Simulation summary

La2MgSnTe6 [P63/mmc] by r2SCAN+rVV10 → crystallographic density Dx 5.48 g/cm3, E_hull (compound itself excluded from the hull) 220 meV per atom, cohesive energy 3.90 eV per atom
(SCl3)(ICl4) [P1, No. 1] by HSE06+D3 → total magnetic moment per atom 0.00 μB per atom
Ba7Tc8O24 [Pm-3m, No. 221], double counting: following, bands: r2scan, kelvin: 600 by r2SCAN+DMFT at 600 K, paramagnetic → paramagnetic DMFT band gap 0.0 eV, instantaneous on-site magnetic moment m_inst (DMFT) 2.4 μB
Al2SbAs [R3m, No. 160] by r2SCAN+rVV10 → formation energy per atom -0.38 eV per atom
Cu3GeO4 [C2/m, No. 12], (10-1) surface by r²SCAN → WF 4.75 eV
Na2BeO2 [Fmmm, No. 69] by r²SCAN → formation energy per atom -1.92 eV per atom
Ba2PdTeO6 [I4/m, No. 87] by r²SCAN → formation energy per atom -1.93 eV per atom
Hf2Mn3Si [R-3m, No. 166] by r²SCAN → max. atomic moment 2.71 μB, saturation magnetization 0.21 T, absolute DOS spin polarization at EF 15 %, E(lowest non-FM order) − E(FM) -78 meV per magnetic atom
MnCrO4 [Cmmm, No. 65] by r2SCAN+U → total magnetic moment per atom 0.83 μB per atom [expt.: Mn0.5Cr0.5O2 (alloy, orthorhombically distorted rutile, CaCl2 type, Pnnm): saturation moment per atom = 0.107 μB]
SrGaS3 [P2_1/c, No. 14] by r²SCAN → cell volume per atom 23.5 Å3/atom
Fe6GaAl5 [Cmmm, No. 65] by r²SCAN → crystallographic density Dx 5.84 g/cm3, E_hull (compound itself excluded from the hull) -4 meV per atom, cohesive energy 4.30 eV per atom, total DOS at the Fermi energy 0.22 per eV per atom
W2Mo2Mn [Cmme] by r²SCAN (remark: the magnetic order is undecided) → total magnetic moment per atom 0.00 μB per atom
CoNi5Si3 [Pnma, No. 62] by r²SCAN → formation energy per atom -0.49 eV per atom
LaY2AlO6 [Cmc2_1, No. 36] by r²SCAN → shear modulus 59 GPa, E 155 GPa
Ca3TbAlTi3O12 [Ibca, No. 73], (011) surface by r²SCAN (remark: perhaps lowered by a distortion) → surface energy γ 1.43 J/m^2
LiO3 [P4_2nm, No. 102] by r2SCAN+rVV10 → formation energy per atom -0.64 eV per atom
Zr6AlGe [Cm, No. 8] by r²SCAN → crystallographic density Dx 6.37 g/cm3, E_hull (compound itself excluded from the hull) 35 meV per atom, cohesive energy 5.62 eV per atom, total DOS at the Fermi energy 0.59 per eV per atom
HgW6O18 [Pmc2_1, No. 26] by HSE → formation energy per atom -2.01 eV per atom
ZnFe3(P2O7)2 [P2_1/c, No. 14] by r2SCAN+U → cell volume per atom 10.8 Å3/atom
CrTe [P6_3/mmc, No. 194], (11-28) surface by r²SCAN → WF 4.29 eV
MgCdS2 [P2/m, No. 10] by r2SCAN+rVV10 → theoretical bandgap 2.69 eV
Y3RuSb4 [R-3m] by r2SCAN+rVV10 → crystallographic density Dx 6.65 g/cm3, E_hull (compound itself excluded from the hull) 94 meV per atom, cohesive energy 4.88 eV per atom, total DOS at the Fermi energy 0.42 per eV per atom
Cu4O [Pmmm, No. 47] by r²SCAN → crystallographic density Dx 8.03 g/cm3, E_hull (compound itself excluded from the hull) 36 meV per atom, cohesive energy 3.96 eV per atom, total DOS at the Fermi energy 0.22 per eV per atom
Sc2GaTiO6 [R-3, No. 148] by r2SCAN+U → cell volume per atom 12.6 Å3/atom
TiV4CrGa2 [R3m, No. 160] by r²SCAN → total magnetic moment per atom 0.00 μB per atom
Cd3IrO6 [P-31c, No. 163] by r²SCAN → formation energy per atom -1.04 eV per atom
Bi2Se3 [R-3c, No. 167] by r2SCAN+D4 → cell volume per atom 31.0 Å3/atom [expt.: Bi2Se3 (R-3m): volume = 28.38 Å³/atom (diffraction)]
YCu2O4 [C2/c, No. 15], transition: Néel by HSE06 fit to orders, Monte Carlo (remark: from a doubtful fit) → antiferromagnetic ordering temperature T_N by HSE06 total-energy mapping 11 K
Co3AsP [Pnma] by r2SCAN+rVV10 → max. atomic moment 1.26 μB, saturation magnetization 0.00 T, absolute DOS spin polarization at EF 0.00 %, E(lowest non-FM order) − E(FM) -18 meV per magnetic atom
Li4Ba2Fe2Al2As5P [Pmm2] by r²SCAN → crystallographic density Dx 4.50 g/cm3, E_hull (compound itself excluded from the hull) 16 meV per atom, cohesive energy 3.65 eV per atom, total DOS at the Fermi energy 0.03 per eV per atom
As2Te3 [Cmc2_1, No. 36] by HSE → theoretical direct gap Eg^dir 1.88 eV [expt.: As2Te3 (monoclinic, C2/m): band gap = 1.0 eV (0 K)]
BaSr3Bi2Fe2O12 [P1, No. 1] by r2SCAN+U → crystallographic density Dx 6.90 g/cm3, E_hull (compound itself excluded from the hull) 9 meV per atom